Calculated properties

Calculations on corundum-type Mg4Ta2O9 [P-3c1] with vdW-DF3-opt2 yield a theoretical minimum direct energy gap of 4.25 eV.

Calculations on Ba2CoWO6 [Fm-3m] with HSE06+D3 yield a theoretical minimum direct energy gap of 3.56 eV.

With r²SCAN+rVV10, we obtain for perite (PbBiO2Cl) a theoretical minimum direct energy gap of 2.48 eV. In experiments on it, the optical gap is 2.45 eV (at an unstated temperature, by diffuse reflectance, on a powder).

With G0W0 from r²SCAN, we obtain for scheelite-type BaMoO4 (r2SCAN-optimized structure) a theoretical minimum direct energy gap of 6.57 eV. In the lab, it shows an optical gap of 4.47 eV (scheelite, powder, ball-milled 30 min at 850 rpm, crystallite size 27 nm, UV-Vis absorption).

With evGW0, we obtain for B2 TlBr (based on the r²SCAN-rVV10 crystal structure) a theoretical minimum direct energy gap of 3.41 eV. When it is measured, the smallest direct gap is 3.05 eV (optical).

With r²SCAN0, we obtain for Bi7O5F11 [C2] (remark: it relaxed far from the starting structure) a theoretical minimum direct energy gap of 6.49 eV. Experimentally, Bi7O5F11 (C2) has a band gap of 4.05 eV (UV-vis diffuse reflectance).

With optB86b-vdW, we obtain for Li2WO4 [R-3] a theoretical minimum direct energy gap of 5.12 eV.

Calculations on In4Te3 [Pnnm] (based on the r²SCAN-rVV10 crystal structure) with HSE06 with spin-orbit coupling yield a theoretical minimum direct energy gap of 0.43 eV. As measured, it has a band gap of 0.48 eV.